{"formula": "Mg₂Zn₂S₃Se", "sg": "Amm2, No. 38", "case": "biaxial ε∥ = -1%, (100) plane", "xc": "HSE06@PBE", "calculated band gap [eV]": 3.22}
{"formula": "HfMoN₂", "sg": "P3̄m1, No. 164", "xc": "DFT-PBE", "calculated band gap [eV]": 0.00}
{"formula": "Sr2CuO2Br", "sg": "R-3m", "xc": "DFT-PBEsol", "total (electronic + ionic) dielectric constant": 7.8}
{"formula": "Mn2SbPSe6", "sg": "R3", "case": "+2.4% biaxial strain in the (0001) plane", "xc": "DFT (LDA)", "D(E) averaged from about 0.2 eV below to about 0.2 eV above EF [states/eV per atom]": 0.449, "spin polarization P close to the Fermi level [%]": 60.59, "max. atomic spin moment ms [Bohr magnetons]": 3.830}
{"formula": "cubic BaZrO₃", "sg": "Pm3̄m, No. 221", "case": "biaxial ε∥ = -1.5%, (001) plane", "xc": "PET-MAD-S 1.6+D3(BJ) (machine-learned potential)", "strain energy Es [meV atom⁻¹]": 7.856, "mean in-plane normal stress in the tension-positive convention [GPa]": -5.875}
{"formula": "LuNbMo₄", "sg": "F4̄3m, No. 216", "xc": "PET-OMat-S (machine-learned potential)", "bulk modulus B [GPa]": 186}
{"formula": "CdSn₅O₆", "case": "atomically thin sheet", "xc": "HSE06@PBE", "remark": "doubtful", "electron affinity (EA) [eV]": 3.06}
{"formula": "La₂NiZnSb₄", "sg": "P4̄m2, No. 115", "case": "biaxial ε∥ = -2.4%, (110) plane", "xc": "DFT-PBEsol", "remark": "doubtful", "strain energy Es [meV atom⁻¹]": 12.52}
{"formula": "SnCdSSe", "case": "atomically thin sheet, biaxial strain ε∥ = +0.8%", "xc": "SCAN", "remark": "doubtful", "electron affinity (EA) [eV]": 3.51}
{"formula": "NaN₃", "sg": "C2/m, No. 12", "case": "pressure: 1.5 GPa", "xc": "DFT-PBEsol", "calculated band gap [eV]": 4.06}
{"formula": "Na₄RuIrO₆", "sg": "C2, No. 5", "case": "uniaxially strained by +1.5% along [100]", "xc": "LAK", "max. atomic spin moment ms [Bohr magnetons]": 1.735}
{"formula": "AgCu2Al", "sg": "R3m", "xc": "EAM (force field)", "isotropic shear modulus μ (Hill approximation) [GPa]": 31.43, "Hill-averaged Young's modulus [GPa]": 86.44, "elastic stiffness coefficient c11 [GPa]": 166.6, "elastic stiffness coefficient c12 [GPa]": 91.58, "elastic stiffness coefficient c13 [GPa]": 85.49, "elastic stiffness coefficient c33 [GPa]": 181.0}
{"formula": "TiRe3S4Te4", "sg": "R3m", "xc": "DFT-PBE", "remark": "doubtful: it includes the strain energy of another functional's geometry", "formation energy [eV per atom]": -0.50}
{"formula": "tetragonal rutile SnO₂", "case": "ε = +1.5% along [100], all other strain components zero", "xc": "DFT-PBE", "strain energy Es [meV atom⁻¹]": 1.581, "applied uniaxial stress (σ > 0 for tension) [GPa]": 2.614}
{"formula": "YScSi₂O₇", "sg": "C2/m, No. 12", "case": "C2-type order, 67% pairs of dissimilar atoms", "xc": "DFT-PBE", "formation energy [eV per atom]": -3.21}
{"formula": "InGa₂Al₂As₅", "sg": "Cm, No. 8", "case": "biaxial ε∥ = +2%, (001) plane", "xc": "DFT-r2SCAN", "a-axis lattice constant [Å]": 13.75, "b [Å]": 4.150, "lattice parameter c [Å]": 9.964, "mass per unit volume [g/cc]": 4.642, "average nearest-neighbor distance [Å]": 2.485, "min. Ga–1NN distance [Å]": 2.458}
{"formula": "In₂GaAlP₄", "sg": "R3m, No. 160", "case": "pressure: 3 GPa", "xc": "DFT-PBEsol", "volume per atom [Å^3/atom]": 21.9}
{"formula": "Mo₃WSe₈", "sg": "Pmm2, No. 25", "case": "biaxial ε∥ = +0.75%, (010) plane", "xc": "PBE0", "calculated direct band gap [eV]": 2.327}
{"formula": "Ti10Ge5Si", "sg": "Amm2", "case": "+2% biaxial strain in the (100) plane", "xc": "DFT-PBEsol", "a-axis lattice constant [Å]": 5.100, "b [Å]": 13.20, "lattice parameter c [Å]": 7.639, "mass per unit volume [g/cc]": 5.616, "average nearest-neighbor distance [Å]": 2.586, "min. Ti–1NN distance [Å]": 2.539}
{"formula": "rock-salt BaS", "sg": "Fm3̄m, No. 225", "observed": "volume = 32.58 Å³/atom (diffraction)", "xc": "PW91", "volume per atom [Å^3/atom]": 33.1}
{"formula": "BaLaFeTiO₆", "sg": "F4̄3m, No. 216", "xc": "DFT-r2SCAN", "volume per atom [Å^3/atom]": 12.4}
{"formula": "SnHfO₄", "sg": "Cmmm, No. 65", "case": "constrained to the SnGeO₄ lattice", "xc": "PET-MAD-S 1.6 (machine-learned potential)", "remark": "without LO-TO splitting", "top zone-centre optical mode [cm-1]": 970}
{"formula": "wurtzite AlAs", "sg": "P6₃mc, No. 186", "case": "biaxial ε∥ = +3%, (0001) plane", "observed": "unstrained AlAs (F-43m): volume = 22.67 Å³/atom (diffraction)", "xc": "MACE-MPA-0+D3(BJ) (machine-learned potential)", "volume per atom [Å^3/atom]": 23.8}
{"formula": "Al₄TeSeS₂", "case": "atomically thin sheet", "xc": "DFT-PBEsol", "remark": "doubtful", "electron affinity (EA) [eV]": 3.96}
{"formula": "In₂ScAlO₆", "sg": "P4/mmm, No. 123", "xc": "DFT-PBE", "D(E) averaged from about 0.2 eV below to about 0.2 eV above EF [states/eV per atom]": 0.358}
{"formula": "θ-CuGa₂", "case": "uniaxially strained by +0.5% along [110]", "observed": "unstrained CuGa2 (P4/mmm): volume = 15.59 Å³/atom (diffraction)", "xc": "CHGNet 0.3.0 (machine-learned potential)", "volume per atom [Å^3/atom]": 16.3}
{"formula": "L12 Fe₃Pt", "case": "biaxial ε∥ = -1%, (001) plane", "xc": "EAM (force field)", "strain energy Es [meV atom⁻¹]": 0.511, "mean in-plane normal stress in the tension-positive convention [GPa]": -0.760}
{"formula": "W₂MoSi₆", "sg": "C222, No. 21", "case": "biaxial ε∥ = +1.2%, (100) plane", "xc": "PET-OMAD-S (machine-learned potential)", "volume per atom [Å^3/atom]": 13.5}
{"formula": "TaVS₅", "sg": "I4mm, No. 107", "case": "constrained to the TaNbS₅ lattice", "xc": "DFT-PBE", "D(E) averaged from about 0.2 eV below to about 0.2 eV above EF [states/eV per atom]": 0.548, "spin polarization P close to the Fermi level [%]": 42.32, "max. atomic spin moment ms [Bohr magnetons]": 0.824}
{"formula": "Rh₃O₄", "sg": "Fd3̄m, No. 227", "xc": "PET-OMat-S (machine-learned potential)", "volume per atom [Å^3/atom]": 12.0}
{"formula": "Gd₂Au₂GaBi", "sg": "P6̄m2, No. 187", "xc": "PET-OMat-S (machine-learned potential)", "softest optical mode frequency at q = 0 (negative if unstable) [cm-1]": -71.93}
{"formula": "KLaTiO4", "sg": "P4/nmm", "observed": "volume = 14.20 Å³/atom (298 K, diffraction)", "xc": "revPBE", "volume per atom [Å^3/atom]": 15.0}